Computed values

PbSeTeZn in R3m was studied in rVV10, where its bulk modulus equals 25 GPa.

Experimentally, unstrained RuAl (Pm-3m) has a band gap of 0 eV (metallic, no gap). Within r2SCAN meta-GGA, B2 RuAl in Pm-3m (+2.4% uniaxial strain along [110]) is found to have a computed band gap of 0.00 eV.

Within GGA-PBE, AuSbTeSe in R3m (remark: doubtful) is found to have a mean Fermi velocity of 8.730 10⁵ m/s.

Within GGA-PBEsol, Mn3Cu3HgAl5 in P4mm is found to have a density of states within about 0.4 eV of the Fermi level of 0.499 states/eV per atom, a spin polarisation near the Fermi level of -26.50 % and a largest spin moment on one atom of 2.678 μB.

Within DFT-LDA, CrCuSeTe in P3m1 (+1.6% uniaxial strain along [0001]) is found to have a density of states within about 0.2 eV of the Fermi level of 0.263 states/eV per atom, a mean Fermi velocity of 3.246 10⁵ m/s, a spin polarisation near the Fermi level of 69.23 % and a largest spin moment on one atom of 3.211 μB.

Within PBE+D4, c-boron phosphide is found to have a hole mass (harmonic mean over directions) of 0.281 m_e.

HfN₄Nb₂Ti in P2/m was studied in GGA-PBEsol, where its shortest distance from Ti to its first shell of neighbours equals 2.137 Å and its longest distance from Ti to its first shell of neighbours equals 2.141 Å.

K2PbAs2 in Ibam was studied in PET-OMAD-S (machine-learned potential), where its volume equals 34.8 Å³/atom.

Within SevenNet-0 (machine-learned potential), PZT 50/50 in P4/mmm is found to have a formation energy of -2.35 eV/atom.

Within rev-vdW-DF2, MgO₂Sn in Pm is found to have a computed band gap of 1.64 eV.

lanthanum lutetium oxide in Pnma (+1.6% biaxial strain in the (010) plane, other dimensions held) was studied in GGA-PBEsol, where its hole mass (harmonic mean over directions) equals 1.066 m_e, its energy relative to the unstrained cell equals 7.647 meV/atom and its mean in-plane stress, positive in tension equals 5.562 GPa.

Within rev-vdW-DF2, C₂Si₂SnTi in P3m1 is found to have a density of states within about 0.2 eV of the Fermi level of 0.454 states/eV per atom, a spin polarisation near the Fermi level of 23.67 % and a largest spin moment on one atom of 0.144 μB.